At the SevenNet-l3i5 (machine-learned potential) level, Cl4LaLu3O4 (space group #107) (remark: doubtful: it relaxed to a cell whose proportions differ from the given one's by over 8%) shows a volume of 17.5 Å³/atom.
In experiments on HfO4Si (I41/amd), the volume is 10.73 Å³/atom (diffraction). According to SevenNet-l3i5 (machine-learned potential), HfO4Si (space group #14) has a volume of 10.1 Å³/atom.
At the PBE level, Mg2Zn3CdO6 (space group Cm) shows a volume of 13.0 Å³/atom.
At the PBEsol level, luzonite-type In0.25Ga0.75N shows a volume of 12.3 Å³/atom.
According to r2SCAN, ordered Cs1.5Rb0.5PtCl6 (space group #115) has a volume of 30.0 Å³/atom.
At the PET-OMAD-S (machine-learned potential) level, LaSe3Y2 (space group #71) shows a volume of 24.4 Å³/atom.
At the r2SCAN level, CuAu-ordered Al0.5Ga0.5N shows a volume of 10.9 Å³/atom.
At the PBE+D3(BJ) level, ordered Hf0.75Zr0.25PI (space group #156) shows a volume of 26.2 Å³/atom.
According to MACE-MPA-0+D3(BJ) (machine-learned potential), TiSiO4 (space group I41md) has a volume of 9.2 Å³/atom.
According to LDA, CuO2Sr (space group #63) has a volume of 13.6 Å³/atom.
Experiment gives ThPd (Pnma) a volume of 24.25 Å³/atom (diffraction). At the PET-MAD-S 1.6 (machine-learned potential) level, ThPd (space group Pnma) shows a volume of 24.2 Å³/atom.
At the PBE level, C2Si (space group #156) shows a volume of 9.0 Å³/atom.